{"formula": "zirconium oxide ZrO2", "sg": "#60", "measured": "ZrO2 (monoclinic, P21/c): smallest direct gap = 5.3 eV (electron energy loss spectroscopy)", "xc": "r2SCAN", "theoretical smallest direct gap [eV]": 4.845}